Computed values

## tetragonal Hf3ZrW4Ag4 (I4mm)
PET-OMat-S (machine-learned potential) results
volume: 18.2 Å³/atom

## orthorhombic Ni5In3 (Cmmm)
hybrid DFT (HSE06) results
volume: 13.9 Å³/atom

## hexagonal zirconium ditelluride (P6_3mc)
r2SCAN+D3(BJ) results
volume: 31.5 Å³/atom

## monoclinic Zr5Ru (C2/m)
PET-OMat-S (machine-learned potential) results
volume: 21.2 Å³/atom

## hexagonal Nb2ZnAl3 (P6_3/mmc)
PET-MAD-S 1.6 (machine-learned potential) results
volume: 15.4 Å³/atom

## orthorhombic Ca3Zn (Pnma)
DFT (r2SCAN) results
volume: 34.4 Å³/atom

## hexagonal Co4Ni3Pd (P-6m2)
DFT (PBEsol) results
volume: 11.0 Å³/atom

## ScZrZn2 (P4/mmm)
BLYP results
volume: 19.2 Å³/atom

## monoclinic Cu7Al3 (C2/m)
PET-OMat-S (machine-learned potential) results
volume: 12.6 Å³/atom

## Pt2Sn3 (R-3c)
MACE-MPA-0 (machine-learned potential) results
volume: 23.6 Å³/atom
expt.: Pt2Sn3 (P63/mmc): volume = 21.08 Å³/atom (diffraction)

## orthorhombic Mg2Cd2S3Se (Amm2)
WC results
volume: 24.4 Å³/atom

## orthorhombic strontium pyroniobate (Cmcm)
DFT (PBEsol) results
volume: 13.8 Å³/atom
expt.: Sr2Nb2O7 (Cmc21): volume = 13.58 Å³/atom (diffraction)

## Ti3Co3Ni2Al2 (C2/m)
DFT (PBEsol) results
volume: 12.3 Å³/atom

## ScLiSe2 (P-421m)
DFT (r2SCAN) results
volume: 21.1 Å³/atom

## tetragonal Mg3TaPd4 (P4/mmm)
DFT (PBEsol) results
volume: 15.5 Å³/atom

## orthorhombic MoW3Ru10Cu2 (Imm2)
DFT (r2SCAN) results
volume: 13.8 Å³/atom